When neutral B on the Co site in B1 Co6 Sc2 (Fm-3m, cubic) (supercell size: 36 atoms) is calculated with hybrid DFT (HSE06), the D(E) averaged from about 0.4 eV below to about 0.4 eV above E$_F$ is 0.293 states/eV per atom, the near-E$_F$ spin polarization is -24.92 %, the total spin magnetic moment of the cell is 25.69 μB and the largest local spin magnetic moment μ$_{spin}$ is 1.819 μB.

We ran hybrid DFT (HSE06) on a (11-20)-oriented surface of C1 Mg1 N2 (P6$_3$/mmc, hexagonal) (8.1-Å-thick slab) and found that its surface formation energy is 0.74 J/m2.

We ran DFT (r2SCAN) on a (010)-oriented surface of H1 O1 S1 Y1 (P2$_1$/m, monoclinic) (5.8-Å-thick slab) and found that its E$_{vac}$ − E$_{CBM}$ is 1.98 eV.

We ran DFT-PBEsol on CuGeO3 (P21/c) and found that its cell volume per atom is 10.2 Å³/atom. Experiment gives CuGeO3 (Pmma) a volume of 11.95 Å³/atom (diffraction).

When Mn substituting for Cu (site 2 of 2) in Cu3PSe4 (Pmn21) (1 in 12) is calculated with DFT (r2SCAN), the total spin magnetic moment of the cell is 4.001 μB and the largest local spin magnetic moment μ$_{spin}$ is 4.146 μB.

When a neutral missing vanadium atom in Mo1 V1 (Fd-3m, cubic) (supercell size: 32 atoms) is calculated with DFT (LDA), the D(E) averaged from about 0.4 eV below to about 0.4 eV above E$_F$ is 0.938 states/eV per atom.

When a (001)-oriented surface of Cl5 Cs2 Ir1 O1 (Cmcm, orthorhombic) (8.6-Å-thick slab) is calculated with DFT (r2SCAN), the surface formation energy is 0.11 J/m2.

When O-site S (3-fold site) in Ni5 O8 (R-3m, rhombohedral) (site fraction 1/16) is calculated with DFT (r2SCAN) (remark: doubtful: it includes the strain energy of another functional's geometry), the ΔE$_{sub}$ is 1.23 eV.

When Ba-site Cs in Ba2 Ca1 S3 (P-3m1, trigonal) (site fraction 1/8) is calculated with DFT (r2SCAN), the ΔE$_{sub}$ is 4.24 eV.

When a free-standing 2D crystal of Te5 V1 (Cmcm, orthorhombic) (N = 2 layers) is calculated with rVV10, the D(E) averaged from about 0.2 eV below to about 0.2 eV above E$_F$ is 0.233 states/eV per atom and the largest local spin magnetic moment μ$_{spin}$ is 1.253 μB.

When a (110)-oriented surface of Cr1 Ni5 (P4/mmm, tetragonal) (6.9-Å-thick slab) is calculated with TM (remark: doubtful), the calculated bandgap energy is 0.00 eV.

We ran hybrid DFT (HSE06) on Ti-site In (next to 10 Pd and 4 Ti) in Pd5 Ti3 (P4/mmm, tetragonal) (site fraction 1/12) and found that its ΔE$_{sub}$ is 0.75 eV.

When LaIr4Zn8 (C2/m) is calculated with MS0, the D(E) averaged from about 0.4 eV below to about 0.4 eV above E$_F$ is 0.412 states/eV per atom.

When Bi1 In4 La3 O12 (Pm, monoclinic) is calculated with HSE06@PBE, the calculated bandgap energy is 4.13 eV.

When a (010) thin film of Ca1 O3 Zr1 (approximately 10 Å thick, indexed in the ordered unit cell, with Mg on the outermost Ca sites) is calculated with HISS, the calculated bandgap energy is 4.84 eV.

We ran AM05 on Ba1 Mg1 O8 Ru2 (I-4, tetragonal) and found that its magnetization M is 0.14 μB per atom.